Task: estimate the r2SCAN with the RPA's correction result for MnCoAl<sub>5</sub> in P4/mmm, #123.
Answer: average E<sub>f</sub> of a set of vacancies after RPA correction 0.57 eV

Task: estimate the r²SCAN result for ZrW<sub>2</sub>O<sub>8</sub> in C2/m, #12 (remark: relaxed again to a c axis 8% longer than its try's).
Answer: static dielectric constant ε<sub>0</sub> 15.7

Task: estimate the r²SCAN result for Ba2Ge3 in Cmcm.
Answer: volume per atom 30.1 Å³/atom

Q: What does r2SCAN+rVV10 give for AgMgF<sub>3</sub> in Pnma, #62?
A: The volume per atom is 11.7 Å³/atom.

Q: What does r²SCAN give for Sc as a dilute alloying solute in beta-Ta in P4<sub>2</sub>/mnm, #136?
A: The enthalpy of solution of Sc substituting for Ta is 0.90 eV, the Ta-site substitutional solution enthalpy of Sc at solute saturation is 0.90 eV and the volume change per Sc atom substituting for Ta is 2.3 Å3.

Q: What does r²SCAN give for Fe<sub>2</sub>Be in I4/mcm, #140?
A: The ΔE<sub>f</sub> is -0.06 eV per atom.

Task: estimate the r²SCAN result for tetragonal P2 Pr1 Rh2 in P4/nmm.
Answer: shear modulus μ 74 GPa and Young modulus 193 GPa

Task: estimate the r²SCAN result for Heusler Co<sub>2</sub>FeSn in Fm-3m, #225.
Answer: maximum local moment m<sub>max</sub> 3.19 Bohr magnetons, magnetization 1.32 T, magnitude of the spin polarization at the Fermi level 100 % and energy by which FM order is favored over the best competing order 153 meV per magnetic atom
When Co2FeSn (Fm-3m) is measured, the saturation moment per atom is 1.295 μB (film, 5 K, magnetometry).

Q: What does HSE06 (on a learned potential's structures, which DFT didn't relax again where its forces were small, with any size correction from that potential's own relaxations, and in HSE06's lattice) give for Ba<sub>2</sub>Zr<sub>7</sub>O<sub>16</sub> in R-3, #148?
A: The O vacancy migration barrier along the lowest-energy path (HSE06) is 1.35 eV.

Task: estimate the r2SCAN, with HSE06's ε∞ result for orthorhombic YMnO<sub>3</sub>.
Answer: static dielectric constant ε<sub>0</sub> 17.7
In the lab, YMnO3 (Pnma) shows a static permittivity of 20 (film, 150 nm, along b, capacitance at 100 kHz).

Task: estimate the r²SCAN result for the (010) surface of Hf24Si15Sb in Imm2.
Answer: surface energy per unit area 2.40 J/m²

Q: What does r2SCANh give for La<sub>24</sub>In<sub>7</sub>GaO<sub>48</sub> in Cm, #8?
A: The magnetic moment per atom is 0.00 Bohr magnetons per atom.